Simulation summary

Q: What does DFT-r2SCAN give for HgSn₂PbTe₄ [Pmmm, orthorhombic]?
A: The near-Fermi-level density of states (DOS, window half-width ≈ 0.4 eV) is 0.260 states/eV per atom.

Task: estimate the rev-vdW-DF2 result for the (001) surface of Pb2PdCl6 [P21/c] (12.1 Å film) (remark: doubtful: it includes the strain energy of another functional's geometry).
Answer: surface formation energy 0.26 J m⁻²

Q: What does DFT-r2SCAN give for a neutral Na vacancy in RbNa2Cu3P2 [R-3m] (32-atom cell)?
A: The mean radial displacement of the defect's first coordination shell (positive outward) is -0.036 Å and the maximum host-atom displacement is 0.220 Å.

Q: What does DFT-r2SCAN give for the (11-20) surface of V2AlC [R3m] (8.6 Å film)?
A: The near-Fermi-level density of states (DOS, window half-width ≈ 0.2 eV) is 0.607 states/eV per atom.

Q: What does DFT-HSE06 give for the Bᵢ⁰ defect in Pd₂Ca₃ [P4/mbm, tetragonal] (Ca-rich limit, 30-atom supercell) (remark: doubtful: it includes the strain energy of another functional's geometry)?
A: The energy of formation is 1.59 eV.

Task: estimate the rMS-RPBEl result for the Si_Ga defect (site 3 of 3) in Ga₄Pt₃IrLa₂ [C222, orthorhombic] (1/12 substitution).
Answer: near-Fermi-level density of states (DOS, window half-width ≈ 0.4 eV) 0.545 states/eV per atom

Q: What does DFT-r2SCAN give for the GaIn₂AgSc₄ (101̄0) surface [R3̄m, rhombohedral] (5.6-Å-thick slab)?
A: The near-Fermi-level density of states (DOS, window half-width ≈ 0.2 eV) is 1.069 states/eV per atom.

Q: What does DFT-HSE06 give for the V_C⁰ defect (site 3 of 5) in WNbSi₃C₅ [P3m1, trigonal] (40-atom supercell, elemental reference states) (remark: doubtful: it includes the strain energy of another functional's geometry)?
A: The energy of formation is 3.46 eV.

Q: What does DFT-r2SCAN give for the W_Cu defect in L10 CuAu (1/16 substitution)?
A: The near-Fermi-level density of states (DOS, window half-width ≈ 0.4 eV) is 0.351 states/eV per atom.

Q: What does MACE-MPA-0 (machine-learned potential) give for InZn₂LaMg [F222, orthorhombic]?
A: The enthalpy of formation is -0.36 eV per atom.

Task: estimate the PET-MAD-S 1.6 (machine-learned potential) result for Mg2Zn3S4Se [I-4m2].
Answer: shear modulus (VRH average) 26.65 GPa, Hill-averaged Young's modulus 70.32 GPa, stiffness matrix element C11 110.5 GPa, stiffness matrix element C12 29.40 GPa, stiffness matrix element C13 53.77 GPa and stiffness matrix element C33 89.50 GPa

Task: estimate the DFT (LDA) result for the Mo_Nb⁰ defect (site 1 of 2) in Co₁₂MoNb₂Ta [I4mm, tetragonal] (simulation box of 32 atoms).
Answer: near-Fermi-level density of states (DOS, window half-width ≈ 0.4 eV) 1.018 states/eV per atom

Task: estimate the DFT-r2SCAN result for the (100) surface of Sn2HgS3 [I4/mmm] (8.1 Å film).
Answer: valence band maximum below the vacuum level 5.06 eV

Task: estimate the BEEF-vdW result for the ZnHg₂Cd₂Te₅ (1 0 0) surface [I4̄m2, tetragonal] (6.8-Å-thick slab) (remark: doubtful: it includes the strain energy of another functional's geometry).
Answer: surface formation energy 0.23 J m⁻²

Q: What does DFT-PBEsol give for Pb substituting for In in Hf4In2BN [P-3m1] (1 in 8)?
A: The substitutional energy is 0.10 eV.

Q: What does DFT-r2SCAN give for the Cl_O defect (site 1 of 3) in ReCoSr₂O₆ [P2₁/c, monoclinic] (1/24 substitution) (remark: not the ground state; doubtful)?
A: The M_tot per cell is 11 Bohr magnetons and the maximum site-projected spin moment is 2.608 Bohr magnetons.

Q: What does MACE-MPA-0 (machine-learned potential) give for the (001) surface of Pt2Au3Ag2 [C2/m] (17.0 Å film)?
A: The surface formation energy is 0.82 J m⁻².

Q: What does DFT-HSE06 give for the Al₃AuSc₂ (101̄0) surface [P6₃/mmc, hexagonal] (4.6-Å-thick slab) (remark: doubtful: it includes the strain energy of another functional's geometry)?
A: The surface formation energy is 1.36 J m⁻².

Q: What does rSCAN give for tantalum carbide [P6̄2m, hexagonal]?
A: The near-Fermi-level density of states (DOS, window half-width ≈ 0.4 eV) is 0.514 states/eV per atom.

Q: What does DFT-PBEsol give for the V₂Ta₂C₃ (0 0 1) surface [C2/m, monoclinic] (5.0-Å-thick slab)?
A: The near-Fermi-level density of states (DOS, window half-width ≈ 0.2 eV) is 0.660 states/eV per atom.

Task: estimate the DFT-r2SCAN result for Ni₂CoMoSi₅ [I4̄m2, tetragonal].
Answer: unit-cell edge length a 3.763 Å, c lattice constant 16.91 Å, crystallographic density Dx 5.726 g/cc, mean nearest-neighbor separation 2.310 Å and shortest nearest-neighbor distance 2.261 Å

Task: estimate the r2SCAN+rVV10 result for Tl substituting for Cd in CdSnO3 [Pnma] (1 in 8).
Answer: calculated largest energy gap near the Fermi level 1.117 eV and calculated occupied-unoccupied gap 0.000 eV
Measurements on undoped CdSnO3 (Pnma) find an optical gap of 3.0 eV (at an unstated temperature).

Q: What does MS-PBEl give for the V_Ge⁰ defect (site 5 of 11) in SnGe₁₁ [Pm, monoclinic] (Sn-rich limit, 24-atom supercell) (remark: doubtful: it includes the strain energy of another functional's geometry)?
A: The energy of formation is 2.61 eV.

Task: estimate the DFT-r2SCAN result for the K_Sr defect (next to 4 Ag and 3 Ga) in GaAgSr₂ [Amm2, orthorhombic] (1/12 substitution).
Answer: unit-cell edge length a 4.714 Å, b-axis length 4.678 Å, c lattice constant 11.54 Å, mean dopant-site bond length (CN = 7) 3.519 Å and relative change in mean atomic volume 0.951 %